Simulation summary

HgSiNAs in P3m1, trigonal, in the HgSiNP lattice by DFT-PBE -> mean distance to the nearest neighbour 1.997 Å, mean distance from the As site to its 4 nearest neighbours 2.407 Å
LaYGeI₂, sheet by DFT-PBE (remark: doubtful: the gap is so narrow that the bands may be inverted) -> hole mass (harmonic mean over directions) 0.478 m_e
La₂Fe₃AuSi₄ in P4̄m2, tetragonal by SevenNet-0 (machine-learned potential) (remark: not the ground state) -> shear modulus (Hill average) 40.10 GPa, Young's modulus (Hill average) 107.4 GPa, elastic constant C11 180.7 GPa, elastic constant C12 85.92 GPa, elastic constant C13 88.76 GPa, elastic constant C33 130.1 GPa
Zr₂Nb₂CrC₅ in R3̄m, rhombohedral by DFT-PBE (remark: doubtful) -> energy of formation -0.54 eV/atom
CoPt in Pm-3m, on the lattice of CoFe by revTPSS -> density of states within about 0.2 eV of the Fermi level 1.633 states/eV per atom, spin polarisation near the Fermi level -55.64 %, largest spin moment on one atom 1.601 μB; vs lab value: CoPt (P4/mmm): ordered moment = 1.7 μB (for Co, on a powder)
FeNiO₂ in C2/m, monoclinic, ε_[010] = -0.75%, uniaxial by DFT-PBEsol -> largest spin moment on one atom 3.300 μB, energy relative to the unstrained cell 0.141 meV/atom, uniaxial stress, positive in tension -0.975 GPa
LaScSi2O7 in C2 by DFT-PBE -> volume 13.1 Å³/atom
Ta₂VN₃ in R32, rhombohedral by DFT (LDA) -> bulk modulus 376 GPa
GeC in P63/mmc by DFT (LDA) -> volume 15.7 Å³/atom
KVS₂ in R3m, rhombohedral, in the KVSe₂ lattice by vdW-DF2 -> net moment 0.50 μB/atom
ordered In₀.₅Al₀.₅P in P4̄m2, tetragonal, uniaxially strained by +2% along [001], zero transverse strain by DFT-PBEsol -> energy relative to the unstrained cell 2.777 meV/atom, uniaxial stress, positive in tension 2.125 GPa
W4S5Se3 in P3m1 by GFN1-xTB (tight binding) -> computed band gap 1.19 eV
BaTi₂HfO₆ in P4/mmm, tetragonal by DFT-PBEsol -> volume 11.7 Å³/atom
1T-HfS₂ in P3̄m1, trigonal, +1.6% (0001) biaxial strain by PBE+D3(BJ) -> computed smallest direct gap 1.766 eV
ordered GaTe₀.₅Se₀.₅ in P3̄m1, trigonal, -2% (0001) biaxial strain by HSE06@PBE -> computed band gap 1.15 eV; vs lab value: GaTe0.5Se0.5 (alloy, monoclinic, C2/m): band gap = 1.8 eV (nanostructure, photoluminescence)
WP in P6̄m2, hexagonal by PET-OMat-S (machine-learned potential) -> bulk modulus 232 GPa
TiSiO4 in C2, +1.5% biaxial strain in the (001) plane, other dimensions held by HSEsol -> computed band gap 5.28 eV
HfNb₅CN₅ in P3m1, trigonal, pressurized to 12 GPa by DFT-PBEsol -> density of states within about 0.4 eV of the Fermi level 0.389 states/eV per atom
Ga₄B₃Sb₇ in R3m, rhombohedral by DFT (r2SCAN) -> density 5.726 g/cm³, mean distance to the nearest neighbour 2.427 Å, lattice constant a 4.072 Å, lattice constant c 70.49 Å, mean distance from the B site to its 4 nearest neighbours 2.407 Å
AgCdVO4 in Pnma, -1.2% uniaxial strain along [001] by DFT-PBE -> longest distance from O to its first shell of neighbours 1.790 Å, mean transverse strain 0.432 %
Mg3SbH3 in Pm-3m by DFT-PBEsol (remark: without LO-TO splitting) -> top optical phonon 567 cm-1
LaAlH6 in R-3m, -0.5% biaxial strain in the (0001) plane by GW (G0W0@PBE) -> computed smallest direct gap 4.606 eV
LaFeSi in P4/nmm, tetragonal by DFT (r2SCAN) -> volume 20.1 Å³/atom
rock-salt NaBr by DFT-PBE (remark: doubtful; without LO-TO splitting) -> top optical phonon 122 cm-1; vs lab value: NaBr (Fm-3m): highest zone-centre phonon = 135 cm⁻¹ (film, far-infrared transmission)
MgCl₂, sheet by DFT-PBEsol -> mean in-plane Young's modulus of the sheet 38.29 N/m
ordered SnS₀.₂Se₀.₈ in R3̄m, rhombohedral, -1% (0001) biaxial strain by PET-OMAD-S (machine-learned potential) -> volume 25.6 Å³/atom
alpha-PbO2-type GeO₂ by PW91 (remark: doubtful) -> hole mass (harmonic mean over directions) 0.752 m_e
ordered LiTa₀.₅Nb₀.₅O₃ in R3, rhombohedral, +0.75% (0001) biaxial strain by HSE06@PBE -> computed band gap 5.42 eV
MgLa₂WO₆ in R3̄, rhombohedral, +1.2% (112̄0) biaxial strain by DFT (r2SCAN) -> energy relative to the unstrained cell 2.996 meV/atom, mean in-plane stress, positive in tension 3.236 GPa
CoMnO2 in R-3m by WC -> density of states within about 0.2 eV of the Fermi level 0.961 states/eV per atom, mean Fermi velocity 0.935 10⁵ m/s, spin polarisation near the Fermi level 100 %, largest spin moment on one atom 4.217 μB
Bi4S3Te3, sheet, +1.6% biaxial strain in its plane by PBE+D3(BJ) -> electron affinity 5.13 eV
ZrTi₂VS₈ in P2/m, monoclinic by DFT-PBE -> density of states within about 0.4 eV of the Fermi level 0.332 states/eV per atom, spin polarisation near the Fermi level 49.29 %, largest spin moment on one atom 0.911 μB